LAK gives rhombohedral ordered Mg0.5Zn0.5O in R-3m (+1.6% uniaxial strain along [0001], other dimensions held) a calculated VBM–CBM gap of 3.08 eV. In experiments on Mg0.5Zn0.5O (alloy), the band gap is 4.5 eV (film, metastable solid solution).
DFT (PBEsol) predicts that tetragonal Cs2NaTaTe4 in I-42m has a conduction-band effective mass of 0.66 m_0.
DFT (PBEsol) predicts that monoclinic NaLa2TaO6 in P2_1/c (+2% uniaxial strain along [100]) has a strain energy E_s of 2.597 meV/atom and a longitudinal stress in uniaxial tension (+) or compression (−) of 3.067 GPa.
rVV10 predicts that AuF2 in Cmce (+2% uniaxial strain along [001], other dimensions held) has a calculated VBM–CBM gap of 0.00 eV.
QSGW predicts that monoclinic ZrSSe in P2_1/m (-1.5% biaxial strain in the (100) plane) has a calculated VBM–CBM gap of 1.38 eV. In experiments on ZrSSe (P-3m1), the band gap is 1.46 eV (single crystal, n-type, approximate).
DFT (PBEsol) gives tetragonal ordered Zn0.8Cd0.2S in I-4m2 a Debye temperature (elastic) of 319.5 K.
DFT (PBEsol) predicts that orthorhombic Li4CuNBrCl in Imm2 (+0.5% biaxial strain in the (010) plane) has a lowest optical phonon frequency at Γ (imaginary shown as negative) of 88.06 1/cm.
DFT (LDA) gives monoclinic Ga2AlP2As in Cm a longitudinal sound speed in the polycrystalline material of 6.109 km s⁻¹, a transverse acoustic velocity v_T in polycrystalline form of 3.457 km s⁻¹ and a Debye temperature (elastic) of 416.2 K.
OFR2 gives hexagonal SrRu2Ga3 in P6/mmm a mean density of states in a window of roughly ±0.2 eV centred on E_F of 0.733 states/eV per atom.
EAM (force field) predicts that orthorhombic Ni5Al in Cmmm (-4.5% uniaxial strain along [001]) has a strain energy E_s of 3.101 meV/atom and a longitudinal stress in uniaxial tension (+) or compression (−) of -1.711 GPa.
hybrid DFT (HSE06) gives Au2CdSiSe2Te2 in Fmm2 (remark: doubtful) a reciprocal of the direction-averaged inverse hole effective mass of 0.114 m_0.
DFT (PBEsol) predicts that VWMo2Si8 in P4/mmm has a ΔH_f of -0.55 eV/atom.
HSEsol+SOC predicts that rhombohedral Ba2NF in R-3m (+0.8% biaxial strain in the (0001) plane) has a calculated minimum direct energy gap of 1.805 eV.
AM05 predicts that L12 TiPd3 (+3% uniaxial strain along [111]) has a lowest optical phonon frequency at Γ (imaginary shown as negative) of 126.5 1/cm.
PET-OMat-S (machine-learned potential) predicts that trigonal PtZr2S3Se3 in P3m1 (remark: doubtful: it includes the strain energy of another functional's geometry) has a ΔH_f of -1.08 eV/atom.
DFT (r2SCAN) predicts that MgSO4 in Pmn21 has a modulus of rigidity (Hill average) of 52.18 GPa, an E_Hill of 130.3 GPa, a Poisson's ratio ν_H in the Hill approximation of 0.248, a longitudinal sound speed in the polycrystalline material of 7.035 km s⁻¹ and a transverse acoustic velocity v_T in polycrystalline form of 4.071 km s⁻¹.
HSE06+D3 gives hexagonal nitrogen in P6_3/mmc (+1.5% uniaxial strain along [11-20]) a calculated VBM–CBM gap of 9.23 eV. In experiments on N2 (Pa-3), the optical gap is 8.5 eV (film, 6 K, VUV absorption).
DFT (r2SCAN) gives rhombohedral Sn7Se5Te2 in R-3m (+6.75% shear strain between [11-20] and [0001]) (remark: without LO-TO splitting) a highest optical phonon frequency at Γ of 161 1/cm.
rev-vdW-DF2 gives Li3Tl in Fm-3m (+1% biaxial strain in the (111) plane) a lowest optical phonon frequency at Γ (imaginary shown as negative) of 175.8 1/cm.
DFT (PBEsol) predicts that rhombohedral Ta3C2 in R-3m has a volume of 12.5 Å³/atom.
rVV10 gives rhombohedral SnPS3 in R-3 a volume of 24.6 Å³/atom. Experiment gives SnPS3 (P21/c) a volume of 22.66 Å³/atom (diffraction).
hybrid DFT (HSE06) gives Sc2S in P-3m1 a mean density of states in a window of roughly ±0.2 eV centred on E_F of 0.795 states/eV per atom and an avg. Fermi velocity v_F of 3.147 10⁵ m/s.
HSE06+D3(BJ) gives HfTa2Pt2S10 in C2/m a volume of 18.8 Å³/atom.
PET-MAD-S 1.6 (machine-learned potential) predicts that orthorhombic ordered Ge0.5Si4.5C in Pmm2 (+0.8% uniaxial strain along [100]) has a strain energy E_s of 0.350 meV/atom and a longitudinal stress in uniaxial tension (+) or compression (−) of 1.063 GPa.
DFT (PBEsol) predicts that H-phase Ti2AlN (-2% uniaxial strain along [1-100]) (remark: without LO-TO splitting) has a highest optical phonon frequency at Γ of 640 1/cm.
HISS predicts that SmRh3C in Pm-3m has a net magnetization of 1.02 μB/atom.
DFT (PBEsol) predicts that rhombohedral In7P4As3 in R3m has a volume of 26.6 Å³/atom.
DFT (PBEsol) gives Hg3Ga3SbAs2Te3 in Cm (remark: doubtful: it relaxed to a cell whose proportions differ from the given one's by over 8%) a volume of 29.1 Å³/atom.
DFT (r2SCAN) gives ZnO in I4/m a volume of 14.0 Å³/atom. In experiments on ZnO (P63mc), the volume is 11.80 Å³/atom (diffraction).
rVV10 predicts that trigonal ordered Zn0.75Cd0.25At2 in P-3m1 has a conduction-band effective mass of 0.09 m_0.
PBEsol+D3(BJ) gives rhombohedral phosphorus in R-3m (at 2 GPa) a lowest optical phonon frequency at Γ (imaginary shown as negative) of 88.44 1/cm.
hybrid DFT (HSE06) gives rhombohedral InNbO3 in R3m a calculated VBM–CBM gap of 1.52 eV.